r2SCAN+D3(BJ) run on C8H8O2Te2 in P-1, at 1.5 GPa finished: unit cell dimension a = 3.646 Å, b = 5.693 Å, c-axis length = 10.17 Å, theoretical density = 3.129 g/cm^3, ⟨dNN⟩ = 1.244 Å, minimum first-shell distance around O = 1.248 Å
r²SCAN run on TaIr3Al2 in P4/mmm, at 10 GPa finished: unit cell dimension a = 2.884 Å, c-axis length = 9.890 Å, theoretical density = 16.38 g/cm^3, ⟨dNN⟩ = 2.585 Å, minimum first-shell distance around Al = 2.544 Å, longest Al–neighbour distance in the first coordination sphere = 2.553 Å
r2SCAN+D3(BJ) run on V2TiMoS8 in Pmm2 finished: unit cell dimension a = 3.202 Å, b = 11.95 Å, c-axis length = 5.583 Å, theoretical density = 3.903 g/cm^3, ⟨dNN⟩ = 2.366 Å
r²SCAN run on B19 VPt finished: unit cell dimension a = 4.381 Å, b = 2.683 Å, c-axis length = 4.781 Å, theoretical density = 14.54 g/cm^3, ⟨dNN⟩ = 2.666 Å, minimum first-shell distance around V = 2.666 Å [measured: a = 4.413, b = 2.693, c = 4.767 Å (X-ray powder diffraction, on the paper's own axes)]
rVV10 run on Cr2OTeCl2 in Pmmn, at 1 GPa finished: unit cell dimension a = 3.249 Å, b = 5.350 Å, c-axis length = 13.75 Å, theoretical density = 4.425 g/cm^3, ⟨dNN⟩ = 2.284 Å, mean distance between the chlorine site and the 2 closest atoms = 2.385 Å
r²SCAN run on IrRh5Al8 in P2/m, +1.5% biaxial strain in the (001) plane finished: unit cell dimension a = 7.257 Å, b = 4.255 Å, c-axis length = 7.217 Å, theoretical density = 7.350 g/cm^3, ⟨dNN⟩ = 2.514 Å, minimum first-shell distance around Al = 2.490 Å
r²SCAN run on Ti4CuNi in P4/mmm, at 4 GPa finished: unit cell dimension a = 2.939 Å, c-axis length = 10.03 Å, theoretical density = 6.012 g/cm^3, ⟨dNN⟩ = 2.620 Å, minimum first-shell distance around Ni = 2.578 Å, longest Ni–neighbour distance in the first coordination sphere = 2.578 Å
r²SCAN run on SnGe4S3Te2 in R3m, +0.8% biaxial strain in the (0001) plane finished: unit cell dimension a = 4.025 Å, c-axis length = 53.04 Å, theoretical density = 5.093 g/cm^3, ⟨dNN⟩ = 2.686 Å, minimum first-shell distance around S = 2.582 Å, longest S–neighbour distance in the first coordination sphere = 3.114 Å